According to HSE06 hybrid DFT, ClMgSbSr (space group R-3m) has a calculated least direct gap of 2.44 eV.

According to r2SCAN meta-GGA, the (131) surface of LaNi4Ru (space group Cmmm) has a surface energy of 1.9 J/m2.

At the HSE06 hybrid DFT level, SnTe (space group Pnma) shows a calculated least direct gap of 0.70 eV and a calculated band gap with spin-orbit coupling of 0.18 eV. Experiment gives SnTe (Fm-3m) a band gap of 0.2 eV. Experiment gives SnTe (NaCl type, Fm-3m) a band gap of 0.3 eV.

At the HSE06 with spin-orbit coupling level, SSn (space group P213) shows an excess of the least direct gap over the band gap by HSE06 with spin-orbit coupling of 0.05 eV and a narrowing of HSE06's band gap by spin-orbit coupling of 0.04 eV.

At the r2SCAN meta-GGA level, Hf2Lu2Si4W (space group Pnma) shows a shear modulus of 89 GPa and a Young's modulus of 222 GPa.

At the r2SCAN meta-GGA level, Li2Pd2Zn (space group I4/mmm) shows a magnetic moment of 0.0 μB/atom.

At the r²SCAN+rVV10 level, EuHg4P12Te (space group P-6) shows a density of 6.07 g/cm³, an energy above competing phases of 101 meV/atom, a cohesive energy of 2.92 eV/atom and a states at Fermi level of 0.19 per eV per atom.

According to DFT (PBEsol), the (3 0 1) facet of In26Zr (space group I4/mmm) has a surface energy of 0.5 J/m2.